Calculated properties

Q: What does PBE give for titanium dioxide-II?
A: The atomic volume is 10.5 Å³/atom.
As measured, TiO2 (P42/mnm) has a volume of 10.41 Å³/atom (diffraction).